Calculated properties

Formula, Space group, System, Functional, Result, measured
α-lead(II) oxide, "P4/nmm, #129", under biaxial strain of -1.5% in the (110) plane, r2SCAN+rVV10, unit-cell edge length a 3.955 angstrom; unit-cell parameter c 4.936 angstrom; density ρ 9.600 g/cm3; mean distance to the closest neighbouring atom 2.308 angstrom; shortest bond length from O to its first coordination sphere 2.308 angstrom; maximum first-shell bond length around oxygen 2.308 angstrom, "unstrained PbO (litharge, P4/nmm): density 9.334 g/cm³ (300 K, X-ray cell volume); unstrained PbO (tetragonal (red, litharge), P4/nmm): a = 3.972 Å"
Sc3ZnAl2, P4/mmm, -3% biaxial strain in the (110) plane, r²SCAN, unit-cell edge length a 3.284 angstrom; unit-cell parameter c 10.06 angstrom; density ρ 3.893 g/cm3; mean distance to the closest neighbouring atom 2.814 angstrom; shortest bond length from Zn to its first coordination sphere 2.783 angstrom; maximum first-shell bond length around zinc 2.864 angstrom, -
Rh₅Ni, "P4/mmm, #123", under 4 GPa pressure, r²SCAN, unit-cell edge length a 2.668 angstrom; unit-cell parameter c 10.97 angstrom; density ρ 12.19 g/cm3; mean distance to the closest neighbouring atom 2.605 angstrom; average distance from the Ni site to its 12 nearest neighbors 2.584 angstrom, -
CaMgAu₂, "C2/m, #12", -, r²SCAN, unit-cell edge length a 8.070 angstrom; unit-cell parameter b 4.665 angstrom; unit-cell parameter c 5.403 angstrom; density ρ 8.646 g/cm3; mean distance to the closest neighbouring atom 2.841 angstrom; mean separation ⟨d⟩ between gold and its 10 closest neighbors 2.991 angstrom, -
HfFe₄Pd, "F4̄3m, #216", -, r²SCAN, unit-cell edge length a 6.901 angstrom; density ρ 10.27 g/cm3; mean distance to the closest neighbouring atom 2.578 angstrom; shortest bond length from Hf to its first coordination sphere 2.861 angstrom; maximum first-shell bond length around hafnium 2.988 angstrom, -
TiPt₂S₂Se₄, "P3m1, #156", -, r2SCAN+D3(BJ), unit-cell edge length a 3.614 angstrom; unit-cell parameter c 16.71 angstrom; density ρ 7.186 g/cm3; mean distance to the closest neighbouring atom 2.472 angstrom; shortest bond length from Ti to its first coordination sphere 2.439 angstrom; maximum first-shell bond length around titanium 2.591 angstrom, -
Si₃CSn₂, "Imm2, #44", under biaxial strain of +1.5% in the (100) plane, r²SCAN, unit-cell edge length a 3.758 angstrom; unit-cell parameter b 3.972 angstrom; unit-cell parameter c 16.90 angstrom; density ρ 4.393 g/cm3; mean distance to the closest neighbouring atom 2.328 angstrom; shortest bond length from C to its first coordination sphere 2.099 angstrom, -
CsRbTeF₆, "P3, #143", -, r²SCAN, unit-cell edge length a 6.656 angstrom; unit-cell parameter c 4.405 angstrom; density ρ 4.519 g/cm3; mean distance to the closest neighbouring atom 2.246 angstrom, -
LaYTl₂S₄, "P2/m, #10", under biaxial strain of +0.8% in the (001) plane, r²SCAN, unit-cell edge length a 7.250 angstrom; unit-cell parameter b 4.180 angstrom; unit-cell parameter c 7.796 angstrom; density ρ 5.652 g/cm3; mean distance to the closest neighbouring atom 2.918 angstrom; shortest bond length from S to its first coordination sphere 2.772 angstrom, -
Nb₂PdSi₂, "Immm, #71", under uniaxial strain of -0.75% in the [100] direction, r²SCAN, unit-cell edge length a 3.741 angstrom; unit-cell parameter b 5.239 angstrom; unit-cell parameter c 7.739 angstrom; density ρ 7.627 g/cm3; mean distance to the closest neighbouring atom 2.481 angstrom; shortest bond length from Nb to its first coordination sphere 2.687 angstrom, -
B19 WIr, Pmma, -0.75% biaxial strain in the (100) plane, r²SCAN, unit-cell edge length a 4.478 angstrom; unit-cell parameter b 2.745 angstrom; unit-cell parameter c 4.790 angstrom; density ρ 21.21 g/cm3; mean distance to the closest neighbouring atom 2.723 angstrom; shortest bond length from Ir to its first coordination sphere 2.723 angstrom, "WIr (Pmma): a = 4.452, b = 2.76, c = 4.811 Å (on the paper's own axes)"
ordered Mg₀.₂₅Zn₀.₇₅O, "Cmmm, #65", under uniaxial strain of -1.6% in the [100] direction, r²SCAN, unit-cell edge length a 5.923 angstrom; unit-cell parameter b 8.585 angstrom; unit-cell parameter c 3.019 angstrom; density ρ 6.153 g/cm3; mean distance to the closest neighbouring atom 2.111 angstrom; shortest bond length from O to its first coordination sphere 2.098 angstrom, -
ordered TlGaSe₁.₅Te₀.₅, "R3m, #160", -, r2SCAN+D3(BJ), unit-cell edge length a 4.019 angstrom; unit-cell parameter c 49.86 angstrom; density ρ 6.520 g/cm3; mean distance to the closest neighbouring atom 2.604 angstrom, -
AgIn2AsTe2, I-4m2, -, r²SCAN, unit-cell edge length a 4.451 angstrom; unit-cell parameter c 19.46 angstrom; density ρ 5.753 g/cm3; mean distance to the closest neighbouring atom 2.724 angstrom, -
HfZrNbTe6, P3m1, +0.8% biaxial strain in the (0001) plane, r2SCAN+rVV10, unit-cell edge length a 3.913 angstrom; unit-cell parameter c 20.21 angstrom; density ρ 6.991 g/cm3; mean distance to the closest neighbouring atom 2.868 angstrom; shortest bond length from Zr to its first coordination sphere 2.891 angstrom; maximum first-shell bond length around zirconium 2.892 angstrom, -
zinc tin phosphide, "P4̄m2, #115", -, r²SCAN, unit-cell edge length a 4.003 angstrom; unit-cell parameter c 5.635 angstrom; density ρ 4.524 g/cm3; mean distance to the closest neighbouring atom 2.413 angstrom, "ZnSnP2 (chalcopyrite, I-42d): density 4.527 g/cm³ (X-ray)"